Task: estimate the PET-OMat-S (machine-learned potential) result for CoAuIn2Al2 in R-3m.
Answer: mean atomic volume 20.0 Å³/atom

Task: estimate the DFT-r2SCAN result for rutile O$_{2}$Sn in P4$_{2}$/mnm, #136.
Answer: mean atomic volume 12.1 Å³/atom
In experiments on it, the volume is 11.92 Å³/atom (diffraction).